Q: What does r2SCAN+U give for MnGa3O6 (P-1)?
A: The ΔEf is -2.1 eV per atom.

Q: What does r2SCAN+U give for monoclinic VMnMg3O5 (Cm, monoclinic)?
A: The ΔEf is -2.6 eV per atom.

Task: estimate the r2SCAN+U result for tetragonal V2IrO5 (P4/mmm, tetragonal).
Answer: ΔEf -1.7 eV per atom

Task: estimate the DFT-r2SCAN result for rhombohedral FeTi15C15N (R-3m, rhombohedral).
Answer: ΔEf -0.9 eV per atom

Task: estimate the DFT-r2SCAN result for trigonal Th2N2Se (P-3m1, trigonal).
Answer: ΔEf -2.2 eV per atom

Q: What does r2SCAN+U give for TiRu2O6 (P42/mnm) (no spin)?
A: The ΔEf is -1.9 eV per atom.

Q: What does r2SCAN+rVV10 give for orthorhombic CrAlPtSe4 (Imma, orthorhombic)?
A: The ΔEf is -0.6 eV per atom.

Task: estimate the DFT-r2SCAN result for IrAl2 (Fm-3m).
Answer: ΔEf -0.8 eV per atom

Q: What does r2SCAN+rVV10 give for tetragonal Al8Pd3CoFe4 (I4/mmm, tetragonal)?
A: The ΔEf is -0.5 eV per atom.

Task: estimate the DFT-r2SCAN result for LaAu2InO4 (P212121).
Answer: ΔEf -1.7 eV per atom

Q: What does DFT-r2SCAN give for tetragonal Al3CoFe (I4mm, tetragonal)?
A: The ΔEf is -0.3 eV per atom.

Q: What does DFT-r2SCAN give for monoclinic PdMgY2O5 (P2/c, monoclinic)?
A: The ΔEf is -2.8 eV per atom.

Q: What does DFT-r2SCAN give for orthorhombic Mo3N4 (Pmma, orthorhombic)?
A: The ΔEf is -0.5 eV per atom.

Task: estimate the DFT-HSE06 result for rhombohedral iron(II,III) oxide (Fe3O4) (R-3, rhombohedral).
Answer: ΔEf -1.7 eV per atom
When Fe3O4 (Fd-3m) is measured, the formation enthalpy is -1120 kJ/mol (298 K, thermochemical tables).

Task: estimate the DFT-r2SCAN result for trigonal Cu2W5V3 (P-3, trigonal).
Answer: ΔEf 0.0 eV per atom

Q: What does DFT-r2SCAN give for Sc2ZrO5 (P-1) (no spin)?
A: The ΔEf is -3.8 eV per atom.